First-principles data

OsRuP$_4$ in P2$_1$/c by PBEsol -> E$_f$ -0.66 eV per atom
Zn$_2$SSe in Pmc2$_1$ by LDA -> E$_f$ -0.78 eV per atom
Y$_2$TaNbO$_8$ in P1 by PBEsol (remark: doubtful: it includes the strain energy of another functional's geometry) -> E$_f$ -3.23 eV per atom
Zn$_3$F$_2$Br$_4$ in I4/mmm by PBEsol -> E$_f$ -1.25 eV per atom
ZnSnS3 in R3c by PBE -> E$_f$ -0.40 eV per atom
Cs$_2$PbSnBr$_6$ in P4/mmm by LDA+SOC (remark: doubtful: it includes the strain energy of another functional's geometry) -> E$_f$ -1.47 eV per atom
karrooite (magnesium dititanate) in Cmcm by SevenNet-l3i5+D3(BJ) (machine-learned potential) -> E$_f$ -3.03 eV per atom [experimental value: formation enthalpy = -3.249 eV/atom (powder, 298 K, quoted from thermochemical tables)]
CsK$_3$Se$_6$ in Cm by PET-OMAD-S+D3(BJ) (machine-learned potential) -> E$_f$ -0.84 eV per atom
YCBr in C2/m by PBE+D3(BJ) -> E$_f$ -1.28 eV per atom
HfTiNbN$_3$ in I4mm by PBE (remark: doubtful: it includes the strain energy of another functional's geometry) -> E$_f$ -1.59 eV per atom
Cd$_6$Hg$_2$MgZnSe$_{10}$ in P1 by r2SCAN -> E$_f$ -0.73 eV per atom
HfTiGe2Si2 in F222 by PW91 (remark: doubtful: it includes the strain energy of another functional's geometry) -> E$_f$ -0.42 eV per atom